First-principles data

According to DFT (r2SCAN), YGa in Pnma has a volume of 24 Å³ per atom. Experiment gives YGa (Cmcm) a volume of 23.79 Å³/atom (diffraction).

According to DFT (r2SCAN), LaScIr4 in F-43m has a volume of 18 Å³ per atom.

At the DFT-PBE level, LiLaAl2B6 in I4/mmm shows a volume of 13 Å³ per atom.

According to DFT-PBE, Nb3Ni5Sb5 in Imm2 has a volume of 20 Å³ per atom.

At the DFT (r2SCAN) level, EuBe3Al2O7 in Cm shows a volume of 9 Å³ per atom.

At the DFT (r2SCAN) level, Na2Tl5Bi in I4/mmm shows a volume of 29 Å³ per atom.

At the DFT (r2SCAN) level, MnCr2S4 in C2/m shows a volume of 18 Å³ per atom. In the lab, MnCr2S4 (Fd-3m) shows a volume of 18.45 Å³/atom (diffraction).

According to DFT (r2SCAN), Mn3FeSb4 in P-3m1 has a volume of 21 Å³ per atom.

According to DFT (r2SCAN), Sc2Hf3Pt3C in P6_3/mcm has a volume of 17 Å³ per atom.

According to DFT-PBEsol, LaPt2O4 in I4_1/a has a volume of 13 Å³ per atom.

At the r2SCAN+rVV10 level, K2CrBr4 in Cmce shows a volume of 31 Å³ per atom.

According to DFT (r2SCAN), Eu2HF3 in P2_1/m has a volume of 15 Å³ per atom.

At the r2SCAN+rVV10 level, MnThO in P2_1/m (spin-unpolarized) shows a volume of 17 Å³ per atom.

At the PBE+U level, α-Fe2O3 in R-3c shows a volume of 10 Å³ per atom. Experimentally, it has a volume of 10.06 Å³/atom (diffraction).

According to DFT-PBE, Ba7Se2Cl10 in C2/m has a volume of 37 Å³ per atom.

According to DFT (r2SCAN), BaMg3In in I4mm has a volume of 31 Å³ per atom.

According to DFT (r2SCAN), NaTl3 in P6_3/mmc has a volume of 28 Å³ per atom.

At the DFT (r2SCAN) level, LiFeSi in P2_1/m shows a volume of 14 Å³ per atom.

At the DFT (r2SCAN) level, Tl3SnF5 in Cmcm shows a volume of 22 Å³ per atom.

According to DFT-PBE, Mg2IrSn in F-43m has a volume of 18 Å³ per atom.

According to DFT (r2SCAN), double perovskite Sr2YOsO6 has a volume of 14 Å³ per atom.

At the r2SCAN+U level, V5O6 in P-1 shows a volume of 10 Å³ per atom.

At the DFT-PBE level, BaIrSi in P4/nmm shows a volume of 28 Å³ per atom.

At the DFT (r2SCAN) level, TbO(OH) in P2_1/m shows a volume of 11 Å³ per atom.